Simulation summary

We ran ωB97X-D3(BJ) on gaseous Co(CO) (name: carbonylcobalt) and found that its harmonic wavenumber (mode 1 of 4 in ascending order) is 359 cm-1, its harmonic wavenumber (mode 2 of 4 in ascending order) is 360 cm-1, its harmonic wavenumber (mode 3 of 4 in ascending order) is 519 cm-1 and its harmonic wavenumber (mode 4 of 4 in ascending order) is 2064 cm-1. We ran r²SCAN on hydrogen diffusing interstitially in Ti2AlN [#194] ((001) in-plane diffusion, highest-lying saddle configuration, hydrogen neighboured by 1 Al and 2 Ti) (remark: rough, from a coarse k-mesh) and found that its relaxation volume is 1.6 Å³. We ran B2GP-PLYP-D3(BJ)//ωB97X-D3(BJ) on Cl-atom loss on electron ionization of gaseous TaCl2(OH) (products: TaCl(OH)⁺ + Cl + 2 e⁻) (remark: not checked against measurements; a ground state's spin is unsure) and found that its thermochemical threshold energy at 0 K is 12.16 eV. We ran ωB97M-V/SMD//B3LYP-D4 on the H3PO4-aided aqueous reaction of water with the SiCN model cluster Si(CH3)(OH)2-NHSiH3 that breaks the Si–N bond (3 additional explicit water molecules, 1 M etchant, associative mechanism) (remark: this method missed its lab check; the change with temperature is unreliable; ωB97M-V's Si-N barriers are far below those from measured etch rates) and found that its Gibbs energy barrier at 80 °C (largest rise from the reactants or any minimum reached first) is 56.8 kJ/mol, its log10 of the Eyring rate per bond in s⁻¹ (80 °C, 1 mol/L of etchant) is 4.5, its Gibbs energy barrier at 160 °C (largest rise from the reactants or any minimum reached first) is 74.8 kJ/mol and its log10 of the Eyring rate per bond in s⁻¹ (160 °C, 1 mol/L of etchant) is 3.9. When an O atom (bonded to 3 In and 1 Zn; 3.27 Å from the defect) at interstitial H (charge -1; as H on metal; nearest metals Zn at 1.7 Å, In at 1.8 Å, Zn at 2.7 Å, Zn at 2.8 Å and Zn at 2.8 Å) in amorphous In-Zn-O with In:Zn = 1:1 is calculated with r²SCAN (remark: such values missed their lab check; a learned potential made the glass; usually not the lowest form at this charge), the quadrupole coupling C_Q of ¹⁷O is -2.59 MHz and the field-gradient asymmetry η is 0.59. When MoF6 adsorbed on a full inhibitor layer of pyridine (bound by pyridine → C5H4N* + ½ H2; 4.5 per nm²) on clean TiN(100) (supercell area of 1.78 nm²) is calculated with transition-state theory on rev-vdW-DF2//r2SCAN+rVV10 (remark: not checked against measurements; each molecule is taken to wait as the bound ion; its electronic state is in doubt; the adsorbed precursor is ionized, so this holds only at about one per cell; with estimated vibrations), the Arrhenius activation energy of molecular desorption (400 °C) is 1.75 eV, the log10 of the rate constant of molecular desorption in s⁻¹ (250 °C) is -1.6, the log10 of the rate constant of molecular desorption in s⁻¹ (400 °C) is 2.2 and the log10 of the rate constant of molecular desorption in s⁻¹ (550 °C) is 4.6. We ran LDA on r2SCAN geometries on the (6,2) DSSF on (0001) in SiC [#186] (4H stacking, Zhdanov sequence taken in the direction of the Si face, electron density of 10×10²⁰ /cm³ in the conduction band) (remark: not checked against measurements) and found that its fault energy is -177 mJ/m². We ran r2SCAN+rVV10 on the reaction [C5H13O2Si]* + Mo(CO)6 → [C5H13O2Si]Mo(CO)5* + CO at a full inhibitor layer of trimethoxy(propyl)silane (bound by Si(nPr)(OMe)3 → SiC5H13O2* + CH2O* + ½ H2; 2.0 per nm²) on clean W(110) (supercell area of 1.48 nm²) (remark: not checked against measurements; the separated products may be too high) and found that its reaction energy (from the separated reactants to the separated products) is 1.23 eV. When fcc iridium bicrystal with a Σ3 [1-10] asymmetric tilt boundary joining (44-5) and (-2-27) planes is calculated with RPBE (remark: the same calculation in r2SCAN missed its lab check), the grain boundary energy is 1.319 J/m². When the oxidation of the Si-Si linkage in Si(SiH3)2(OH)-SiH3 (a molecular model of silicon) in aqueous media with H2O2 as the oxidant (microsolvated by 3 additional H2O, c(etchant) = 1 mol/L, oxidation in multiple steps) is calculated with PBE0-D3(BJ)/SMD//B3LYP-D4 (remark: this method missed its lab check; the change with temperature is unreliable), the log10 of the Eyring rate per bond in s⁻¹ (80 °C, 1 mol/L of etchant) is -2.2. We ran GGA-PBEsol on the band of the umbrella of GeH3 bonded to Ge (one mode per cell) at the reacting site after the step GeH4(g) + Cl* → GeH3* + HCl(g) (at a surface Ge atom next to Si) on Cl/Si(001)-(2×1) (simulation cell of 2.4 nm²) (remark: not checked against measurements; the product may have lower forms) and found that its infrared intensity (per cell, field normal to the surface) is 53 km/mol. We ran r2SCAN-D4//ωB97X-D3(BJ) on the gas-phase electron-impact dissociative ionization CFI + e⁻ → I⁺ + CF + 2e⁻ and found that its thermochemical threshold energy at 0 K is 12.48 eV. We ran HSE06 on r2SCAN+rVV10 geometries on wurtzite AlN with Mg on 16.7% of the cation sites and Si on 16.7% of the cation sites (stress-free, one quasi-random Al32Mg8Si8N48 cell) (remark: this method missed its lab check) and found that its calculated band gap (counting any defect levels) is 4.29 eV. We ran PBEsol ΔSCF on r2SCAN+rVV10 geometries on an F atom (bonded to Si of the surface; F-surface Si 1.65 Å) of reacted ClF3 (split into Cl (on Si) and 3 × F (on Si)) on (100)-oriented Si0.5Ge0.5 in the 2×1 dimer reconstruction with one chemisorbed H at every dimer atom (coverage 0.82 × 10¹⁴ cm⁻²) (remark: one random arrangement of the alloy; other products may be lower) and found that its core-level F 1s binding energy (from the vacuum level of the adsorbate-free surface, calibrated to one measured line) is 690.22 eV. When Ti substituting for Cu at the (211) twin boundary in θ-CuAl2 (1.36 solute atoms per nm²) is calculated with r2SCAN + Landauer transport (remark: this method missed its lab check on pure metals' clean boundaries; may include another fault beside the boundary; a lower, rearranged form isn't counted; may not be converged), the specific resistance added to the clean boundary's is 0.14 fΩ m², the specific resistance is 1.05 fΩ m², the mean electron reflection probability is 50.1 % and the Landauer conductance per area is 0.4750 ×10¹⁵ S/m². We ran a collision-limit estimate on ωB97M-V//PBE0-D3(BJ) on the gas-phase reaction Pd(CO)4 → Pd(CO)3 + CO (remark: not checked against measurements; at the collision or kT/h limit) and found that its log10 of an upper bound on the high-pressure rate constant in s⁻¹ (200 °C) is 13.0 and its log10 of an upper bound on the high-pressure rate constant in s⁻¹ (300 °C) is 13.1. We ran HSE06 + Boltzmann transport with a constant mean free path on ZrNiAl [#189] (r2SCAN-optimized geometry) (remark: the same calculation in r2SCAN missed its lab check; so anisotropic that a polycrystal's value can lie far from the mean) and found that its apparent carrier density from the size of the mean Hall coefficient at 295 K is 0.295 ×10²² cm⁻³. We ran r2SCAN on HSE06 geometries on interstitial F in InGaZnO4 [P2/m] (Ga and Zn ordered in rows, charge 0, spin 1/2, about Cs symmetry, nucleus: O with 1 Ga at 1.90 Å and 2 Zn at 1.99 Å, 2.22 Å from the atom with the most spin) (remark: in a test radical the isotropic part was over 25% off the all-electron value) and found that its isotropic ¹⁷O hyperfine coupling a is -79.9 MHz and its axial ¹⁷O hyperfine coupling b (A∥ = a + 2b) is -65.6 MHz. We ran harmonic transition-state theory on r2SCAN+rVV10//rev-vdW-DF2 on the reaction Ru(C2H5)Cp(CO)2* + O* → Ru(CH3CH)Cp(CO)2* + OH* on Ru(10-11) (remark: the same calculation in rev-vdW-DF2 missed its lab check on barriers) and found that its log10 of the forward rate constant in s⁻¹ (200 °C, per site at unit coverages) is -2.0, its log10 of the forward rate constant in s⁻¹ (300 °C, per site at unit coverages) is 0.6, its log10 of the forward rate constant in s⁻¹ (400 °C, per site at unit coverages) is 2.4 and its log10 of the backward rate constant in s⁻¹ (300 °C, per site at unit coverages) is -8.6. When L12 TiPd3 [Pm-3m] is calculated with GGA-PBEsol, the lattice constant a is 3.867 Å. Experiment gives it a = 3.82 Å (diffraction). When an Al_Sn center in rutile SnO2 (charge 0, spin 1/2, about C2v symmetry, nucleus: Sn with 6 O at 2.03 to 2.21 Å, 2.21 Å from the atom with the most spin, mean of 2 alike) is calculated with HSE, the net spin on the atom (in its Voronoi cell) is -0.006 electrons, the net s spin on the atom (in its PAW sphere) is -0.003 electrons, the net p spin on the atom (in its PAW sphere) is -0.006 electrons, the net d spin on the atom (in its PAW sphere) is -0.002 electrons and the net f spin on the atom (in its PAW sphere) is 0.001 electrons. We ran ωB97M-V//r2SCAN+rVV10 on H2O adsorbed on OH-terminated amorphous Al2O3 (7.2 OH nm⁻²) (molecular adsorbate, areal density 0.90 nm⁻²) (remark: not checked against measurements; one small patch, and a learned potential made the glass; the surface is metastable, as it has a lower form) and found that its adsorption energy (negative if bound) is -0.94 eV. We ran r²SCAN on Hf0.5Zr0.5O2 in the polar orthorhombic phase (space group Pca2_1, No. 29) with uncompensated V_O on 3.12% of O sites (fully relaxed at zero stress, one Hf16Zr16O62 special quasirandom structure, uniform switching path that exchanges the polar and spacer layers) (remark: not checked against measurements) and found that its switching barrier is 63.5 meV per formula unit, its energy of the reversed state relative to the start, with the dopants left in place is 15.7 meV per formula unit and its spontaneous polarization (half the charge switched along c) is 52.9 μC/cm². We ran r²SCAN on an In atom (bonded to 6 O; 3.26 Å from the defect) at interstitial H (charge -1; as H on metal; nearest metals In at 2.0 Å, In at 2.0 Å, In at 2.7 Å, In at 3.1 Å and In at 3.2 Å) in amorphous In-Zn-O with In:Zn = 5:1 (remark: not checked against measurements; a learned potential made the glass; usually not the lowest form at this charge; includes a lasting rearrangement of the glass; without the cell's charged background, about 0.2 eV higher per unit of positive charge; with the core hole its sign may differ) and found that its initial-state In 1s binding-energy shift (relative to its element's mean in the defect-free film) is -0.03 eV and its initial-state In 1s binding-energy shift (relative to the same atom without the defect) is 0.05 eV.